First-principles data

PET-OMat-S (machine-learned potential) predicts that ZrWMo2N4 (space group P-3m1) (+2.4% biaxial strain in the (0001) plane) has a volume of 11.0 Å³ per atom.
rev-vdW-DF2 predicts that NiO (space group P4/nmm) has a volume of 10.4 Å³ per atom. When NiO (Fm-3m) is measured, the volume is 9.08 Å³/atom (diffraction).
DFT (PBE) predicts that Nb3V3Sn2 (space group R32) has a D(E) averaged from about 0.2 eV below to about 0.2 eV above E_F of 1.338 states/eV per atom.
DFT (PBEsol) predicts that ordered Ba0.5Sr0.5Hf0.5Zr0.5O3 (space group Pmmm) (remark: doubtful) has a reciprocal of the direction-averaged inverse hole effective mass of 1.216 m₀.
DFT (PBEsol) gives C15 HfNi2 (space group Fd-3m) a lattice parameter along the a axis of 6.825 angstrom, a density of 12.37 g/cm3 and a ⟨d_NN⟩ of 2.552 angstrom. As measured, HfNi2 (Fd-3m) has a = 6.906 Å (diffraction).
PBE+D3(BJ) gives ordered VSe0.5Te1.5 (space group P-3m1) (on the lattice of W2SeTe3) a magnetic moment of 0.28 μB per atom.
PET-OMAD-S (machine-learned potential) gives ZrTaSi4 (space group F222) a formation energy from the elements of -0.61 eV atom⁻¹.
DFT (PBE) gives ordered Sn0.125Ge0.875 (space group P-43m) (on the lattice of SnSi7) a ⟨d_NN⟩ of 2.416 angstrom and a mean distance d_avg of the 4 nearest atoms from the Ge site of 2.419 angstrom.
MACE-MPA-0 (machine-learned potential) predicts that ordered Ge0.9Si0.1 (space group R3m) has a formation energy from the elements of 0.01 eV atom⁻¹.
PBE+D3(BJ) gives WHf2ZrS5Se3 (space group Pm) a formation energy from the elements of -1.15 eV atom⁻¹.
rVV10 gives Ge2SbAlTe5 (space group P3m1) a volume of 29.8 Å³ per atom.
PET-OMAD-S (machine-learned potential) gives a 2D sheet of W3S4Se2 (+3% uniaxial strain along a shortest lattice vector) a strain energy E_s of 10.54 meV/atom and an in-plane uniaxial stress (+ tensile, − compressive) of 3.723 N/m.
WC predicts that a sheet of GaS (+1.2% biaxial strain in its plane) has an ionization potential (IP) of 6.13 eV.
SevenNet-l3i5 (machine-learned potential) gives Al3PAsSb (space group P3m1) a volume of 24.6 Å³ per atom.
DFT-LDA predicts that AlBN2 (space group P-6m2) has a calculated energy band gap of 2.28 eV.
DFT (PBEsol) gives Fe4Mn (space group I4/mmm) a D(E) averaged from about 0.2 eV below to about 0.2 eV above E_F of 1.023 states/eV per atom, a spin polarisation near the Fermi level of 44.35 % and a largest on-site spin moment of 2.215 Bohr magnetons.
DFT (PBE) predicts that TaWAl6 (space group P4/mmm) has a K_0 of 132 GPa.
DFT (PBE) predicts that IrNi3 (space group R-3m) has a formation energy from the elements of 0.06 eV atom⁻¹.
DFT (r2SCAN) gives ordered Hf0.25Zr0.5Ti0.25O2 (space group P2) (+1.5% shear strain between [010] and [001]) a calculated energy band gap of 3.43 eV.
DFT (PBEsol) gives Sr2ZnN2 (space group I4/mmm) (+2% biaxial strain in the (001) plane, other dimensions held) a strain energy E_s of 6.290 meV/atom and an avg. in-plane stress (+ = tension) of 2.852 GPa.
HSE06@PBE gives SnSi2Ge3 (space group I-4m2) a calculated energy band gap of 0.70 eV.
HSE06@PBE predicts that CdZnGeO4 (space group Imma) (on the lattice of CdZnSiO4) has a calculated energy band gap of 2.31 eV.
HSE06@PBE gives ZrSn2GeO8 (space group I-4) a calculated min. direct gap of 3.543 eV.
DFT (r2SCAN) gives Li2PNO2 (space group Cmc21) (+3% biaxial strain in the (010) plane) a static dielectric constant κ of 6.8.